DFT results

Pb2Co3Fe3C2 (space group P-4m2) / DFT-PBEsol / mean atomic volume 11.3 Å³ per atom
NbLiF3 (space group P63/mmc) / DFT-PBEsol / mean atomic volume 17.4 Å³ per atom
In4Gd2Sr6O15 (space group C2) / PBE+U / mean atomic volume 16.6 Å³ per atom
PbSi2N4 (space group Cc) / DFT-PBE / mean atomic volume 12.1 Å³ per atom
HfSiO4 (space group Cmmm) / vdW-DF-cx / mean atomic volume 10.2 Å³ per atom; vs experiment: HfSiO4 (I41/amd): volume 10.73 Å³/atom (diffraction)
rock-salt InSe (space group Fm-3m), at 1 GPa / revTPSS / mean atomic volume 24.6 Å³ per atom
GeTiO3 (space group P4mm) / DFT-PBEsol / mean atomic volume 12.3 Å³ per atom
ordered Hg0.625Zn0.375S0.5Se0.5 (space group Cm) / PET-MAD-S 1.6 (machine-learned potential) / mean atomic volume 25.2 Å³ per atom
ZrTaC2 (space group P-6m2), at 6 GPa / DFT-PBE / mean atomic volume 13.8 Å³ per atom
3C-SiC (space group F-43m), biaxially strained by +2% in the (111) plane / rSCAN / mean atomic volume 10.7 Å³ per atom; vs experiment: unstrained SiC (F-43m): volume 10.35 Å³/atom (diffraction)
Ta2WAl9 (space group Fmmm) / DFT-PBEsol / mean atomic volume 15.5 Å³ per atom
eta-Sn4Au (space group Ccce), biaxially strained by -1.5% in the (001) plane / DFT-PBE / mean atomic volume 26.3 Å³ per atom; vs experiment: unstrained Sn4Au (Aea2): volume 24.84 Å³/atom (diffraction)
K3TeF (space group Pm-3m), biaxially strained by -2.4% in the (001) plane / PBE+D3(BJ) / mean atomic volume 27.6 Å³ per atom
TiO2 (space group P6222) / CHGNet 0.3.0 (machine-learned potential) / mean atomic volume 20.2 Å³ per atom; vs experiment: TiO2 (P42/mnm): volume 10.39 Å³/atom (300 K, diffraction)
Ta (space group Fm-3m) / DFT-PBE / mean atomic volume 18.8 Å³ per atom; vs experiment: Ta (P-421m): volume 18.41 Å³/atom (diffraction)
PdPtSi2 (space group Pmn21) / DFT-PBE / mean atomic volume 15.3 Å³ per atom
Cs2Se3 (space group Cmc21) / DFT-PBEsol / mean atomic volume 36.0 Å³ per atom; vs experiment: volume 37.86 Å³/atom (diffraction)
TiMo4 (space group R-3m), at 6 GPa / DFT-r2SCAN / mean atomic volume 15.8 Å³ per atom
Zr2AlC MAX phase (space group P63/mmc) / PET-OMat-S (machine-learned potential) / mean atomic volume 17.4 Å³ per atom
TaN (space group P-62m), +0.75% biaxial strain in the (10-10) plane / DFT-PBEsol / mean atomic volume 11.3 Å³ per atom; vs experiment: unstrained TaN (P-62m): volume 11.34 Å³/atom (diffraction)
Ge2SiC (space group Cm) / DFT-r2SCAN / mean atomic volume 16.2 Å³ per atom
ordered Hf0.5Zr0.5O2 (space group Pmmn), under uniaxial strain of -1% in the [100] direction / PET-OMat-S+D3(BJ) (machine-learned potential) / mean atomic volume 11.1 Å³ per atom
MgZn5O6 (space group P3m1) / PET-MAD-S 1.6 (machine-learned potential) / mean atomic volume 11.8 Å³ per atom
antiperovskite SnCo3C (space group Pm-3m), biaxially strained by +1.2% in the (001) plane / DFT-PBE / mean atomic volume 11.5 Å³ per atom
2H-Si, biaxially strained by +0.5% in the (10-10) plane / spline MEAM (force field) / mean atomic volume 20.2 Å³ per atom; vs experiment: unstrained Si (Fd-3m): volume 20.02 Å³/atom (300 K, diffraction)
PtMo (space group P-6m2) / MEAM (force field) / mean atomic volume 15.1 Å³ per atom
Ag3Au (space group Cmmm) / EAM (force field) / mean atomic volume 16.8 Å³ per atom
zinc-blende InN / DFT-PBE / mean atomic volume 16.0 Å³ per atom; vs experiment: InN (P63mc): volume 15.39 Å³/atom (diffraction)
Al4Fe2Be5 (space group C2/m), biaxially strained by -1.2% in the (001) plane / DFT-PBE / mean atomic volume 11.1 Å³ per atom
ordered Ta0.5Nb0.5O2 (space group P-421m) / CHGNet 0.3.0 (machine-learned potential) / mean atomic volume 12.2 Å³ per atom
P-AuBr, under uniaxial strain of -0.75% in the [100] direction / PBE+D3(BJ) / mean atomic volume 27.2 Å³ per atom; vs experiment: unstrained AuBr (P42/ncm): volume 28.02 Å³/atom (diffraction)
CuBi (space group P63/mmc) / PW91 / mean atomic volume 21.9 Å³ per atom